DFT results

compound & space group & system & functional & remark & result & expt. \\
\hline
8H-zinc sulphide & - & - & r2SCAN meta-GGA & - & hole mass (harmonic mean over directions) 0.440 m_e & ZnS (wurtzite, P63mc): hole mass = 0.6 m_e \\
orthorhombic PtSi2Ti & Pmn2_1, No. 31 & +2% biaxial strain in the (001) plane & GGA-PBE & - & longest distance from Si to its first shell of neighbours 2.695 Å; strain normal to the (001) plane -1.641 % & - \\
MnC2O6 & P21/c & spins alternating (001) planes & DFT-LDA & - & calculated band gap 1.59 eV & - \\
beta-tin germanium & - & - & GGA-PBE & - & volume 19.8 Å³ per atom & Ge (Fd-3m): volume = 22.64 Å³/atom (298 K, diffraction) \\
tetragonal CaPb2Zn2 & P4/nmm, No. 129 & - & GGA-PBEsol & - & volume 24.8 Å³ per atom & - \\
orthorhombic tungsten diphosphide & - & - & GGA-PBE & - & lattice constant a 3.189 Å; lattice constant b 11.21 Å; lattice constant c 5.003 Å; density 9.127 g/cm³; mean distance to the nearest neighbour 2.277 Å; shortest distance from P to its first shell of neighbours 2.169 Å & a = 3.168, b = 11.165, c = 4.975 Å (295 K, X-ray diffraction, on the paper's own axes), density = 9.17 g/cm³ (MoP2 type) \\
monoclinic ordered Sn0.5Ge0.5S0.25Se0.75 & Pm, No. 6 & - & GW (G₀W₀@PBE) & - & calculated band gap 0.77 eV & - \\
monoclinic GeS6SiSn & P2, No. 3 & - & GGA-PBEsol & - & density 2.544 g/cm³; mean distance to the nearest neighbour 2.198 Å; lattice constant a 6.433 Å; lattice constant b 7.250 Å; lattice constant c 6.556 Å; β of the conventional cell 118.5 ° & - \\
low quartz (silicon dioxide) & - & -1.5% biaxial strain in the (0001) plane, other dimensions held & r²SCAN+rVV10 & - & electron effective mass 0.48 electron masses & SiO2 (amorphous): electron mass = 0.5 m_e (film, tunnelling effective mass, thermally grown thin oxide, Fowler-Nordheim tunnelling) \\
hexagonal CdGeIn2O6 & P-6m2, No. 187 & - & MACE-MPA-0 (machine-learned potential) & - & shear modulus (Hill average) 27.47 GPa; Young's modulus (Hill average) 74.04 GPa; elastic constant C11 188.1 GPa; elastic constant C12 152.1 GPa; elastic constant C13 44.71 GPa; elastic constant C33 62.10 GPa & - \\
HfVSi2 & Pmn21 & - & rSCAN & doubtful: it includes the strain energy of another functional's geometry & formation energy -0.60 eV per atom & - \\
wurtzite lithium fluoride & - & -1% biaxial strain in the (11-20) plane & GLLB-SC & - & calculated band gap 13.61 eV & unstrained LiF (Fm-3m): band gap = 13.7 eV (single crystal, optical absorption) \\
cubic AlCa3 & Fm-3m, No. 225 & - & DFT-LDA & - & lowest optical phonon at the zone centre (negative if imaginary) 125.3 cm⁻¹ & - \\
orthorhombic Cr2NbSi6 & C222, No. 21 & - & rev-vdW-DF2 & doubtful: it includes the strain energy of another functional's geometry & formation energy -0.33 eV per atom & - \\
LiFeO2 & R-3m & - & GGA-PBEsol & - & density of states within about 0.2 eV of the Fermi level 0.771 states/eV per atom; mean Fermi velocity 0.518 10⁵ m/s; spin polarisation near the Fermi level -100 %; largest spin moment on one atom 0.871 μB & LiFeO2 (tetragonal, I41/amd): ordered moment = 4.5 μB (for Fe, 77 K) \\
orthorhombic Ga3GdIr2 & Cmcm, No. 63 & - & PBE+U & - & volume 17.9 Å³ per atom & - \\